Within HISS, La2InCd (P4/mmm, no. 123) is found to have a calculated E_gap of 0.00 eV.
Within GFN1-xTB (tight binding), SiGe4C (P3m1, no. 156) (ε_[1-100] = +1.5%, uniaxial) (remark: without LO-TO splitting) is found to have an ω_max(Γ) of 532 cm^-1.
ordered InP0.6Sb0.4 (Imm2, no. 44) was studied in PET-OMAD-S (machine-learned potential), where its lowest optical-branch frequency at the BZ center (negative for an imaginary mode) equals 31.68 cm^-1, its directionally averaged lattice thermal conductivity κL at room temperature equals 8.563 W/mK and its isotropic average of the lattice thermal conductivity tensor at room temperature in the absence of isotopic disorder equals 8.590 W/mK.
Within r²SCAN, ordered AlP0.75As0.25 (Amm2, no. 38) is found to have a lowest optical-branch frequency at the BZ center (negative for an imaginary mode) of 93.16 cm^-1, a directionally averaged lattice thermal conductivity κL at room temperature of 59.23 W/mK and an isotropic average of the lattice thermal conductivity tensor at room temperature in the absence of isotopic disorder of 59.23 W/mK.
Experimentally, Ga2Se2Te (I41md) has a volume of 28.26 Å³/atom (diffraction). Within r²SCAN+rVV10, Ga2Se2Te (R-3m, no. 166) is found to have a V/N of 23.6 Å³/atom.
V2MoSi (Ama2, no. 40) was studied in HSEsol, where its calculated E_gap equals 0.00 eV.
YAg2In (I4/mmm, no. 139) was studied in TM, where its density of states within about 0.4 eV of the Fermi energy equals 0.349 states/eV per atom.
SrTeF6 (C2/m, no. 12) was studied in r²SCAN, where its lowest optical-branch frequency at the BZ center (negative for an imaginary mode) equals -25.22 cm^-1, its relative permittivity εr (electronic contribution, averaged over directions) equals 2.055 and its long-wavelength index of refraction (isotropic average) equals 1.433.
Hg3Zn3Se2S2Te2 (Cm, no. 8) was studied in PET-OMat-S (machine-learned potential), where its polycrystalline shear wave velocity equals 1.694 km/s and its elastic Debye temperature θD equals 186.6 K.
MoAlSi (P3212) was studied in rSCAN, where its V/N equals 14.2 Å³/atom.
Within LDA, ordered Ba0.25Ca0.75S (P4/mmm, no. 123) (P = 2 GPa) is found to have a calculated E_gap of 1.54 eV.
Sr2IrGe (R3m, no. 160) was studied in SevenNet-0 (machine-learned potential), where its formation enthalpy equals -0.56 eV/atom.
WMo2Ru2 (Fmm2, no. 42) was studied in SevenNet-l3i5 (machine-learned potential), where its V/N equals 15.1 Å³/atom.
Within PBEsol, SrZnO2 (strontium zincate) (R-3m, no. 166) (remark: without LO-TO splitting) is found to have an ω_max(Γ) of 759 cm^-1.
Within r²SCAN+rVV10, Zn3In2O6 (R3m) is found to have a V/N of 12.6 Å³/atom.
LaYPd2 (Fm-3m, no. 225) was studied in r²SCAN, where its V/N equals 23.1 Å³/atom.
Within r²SCAN, GaBP2 (R3m, no. 160) is found to have a V/N of 15.8 Å³/atom.
BeO2 (beryllium peroxide) (Pa-3, no. 205) was studied in PBEsol, where its lowest optical-branch frequency at the BZ center (negative for an imaginary mode) equals 375.0 cm^-1, its relative permittivity εr (electronic contribution, averaged over directions) equals 3.839, its directionally averaged lattice thermal conductivity κL at room temperature equals 28.76 W/mK, its isotropic average of the lattice thermal conductivity tensor at room temperature in the absence of isotopic disorder equals 28.81 W/mK, its long-wavelength index of refraction (isotropic average) equals 1.959 and its birefringence n∥ − n⊥ relative to the optic axis equals 0.000.
Within SevenNet-l3i5 (machine-learned potential), Zr2TiGa (P4/mmm) is found to have a compression modulus of 106 GPa.
Within r²SCAN+D3(BJ)-ATM, Al6BAs7 (R3m, no. 160) is found to have a hole conductivity effective mass (directional harmonic mean) of 0.236 m_e.
Within PBEsol, GaIn4P2As3 (I-4m2) is found to have a V/N of 25.9 Å³/atom.
When ZrIr2 (Fd-3m) is measured, the volume is 16.61 Å³/atom (diffraction). Within PBEsol, ZrIr2 (Cmmm, no. 65) is found to have a V/N of 15.9 Å³/atom.
LaAu2Zn2 (I4/mmm) was studied in MACE-MPA-0 (machine-learned potential), where its lowest optical-branch frequency at the BZ center (negative for an imaginary mode) equals 49.89 cm^-1.
TiNbMoZn (P4mm, no. 99) (ε_[001] = -3%, uniaxial) was studied in PET-OMat-S (machine-learned potential), where its lowest optical-branch frequency at the BZ center (negative for an imaginary mode) equals 139.4 cm^-1.